When CuZr2 (I4/mmm) is measured, the formation enthalpy is -32.85 kJ/mol (high-temperature calorimetry). Calculations on CuZr₂ in No. 140 with r2SCAN yield a formation energy of -0.11 eV/atom. With PBE, we obtain for Fe₃Ti₂Zn₂ in No. 191 a density of 6.87 g/cm³, an energy above competing phases of 153 meV/atom, a cohesive energy of 4.04 eV/atom and a states at Fermi level of 0.58 per eV per atom. Calculations on AlLa₂Zn₃ in No. 191 with r2SCAN yield a density of 5.89 g/cm³, an energy above competing phases of 35 meV/atom, a cohesive energy of 3.05 eV/atom and a states at Fermi level of 0.75 per eV per atom. With PBE, we obtain for La5Sn3 in I4/mcm a formation energy of -0.70 eV/atom. In experiments on Fe0.5Ni0.5As2 (alloy, loellingite, Pnnm), the density is 7.28 g/cm³. Calculations on As₄FeNi in No. 10 with r2SCAN yield a density of 7.29 g/cm³, an energy above competing phases of -8 meV/atom, a cohesive energy of 3.68 eV/atom and a states at Fermi level of 0.18 per eV per atom. With r2SCAN+U, we obtain for double perovskite CoLa₂O₆Ru (remark: the magnetic order is undecided) a largest atomic moment of 2.56 μB. Calculations on Li4HgAs2 in P63/mmc with r2SCAN yield a net magnetic moment of 0.00 μB/atom. Calculations on Li₃Pt₄Sc₄Si₄ in No. 215 with r2SCAN yield a density of 7.77 g/cm³, an energy above competing phases of 32 meV/atom, a cohesive energy of 5.16 eV/atom and a states at Fermi level of 0.30 per eV per atom.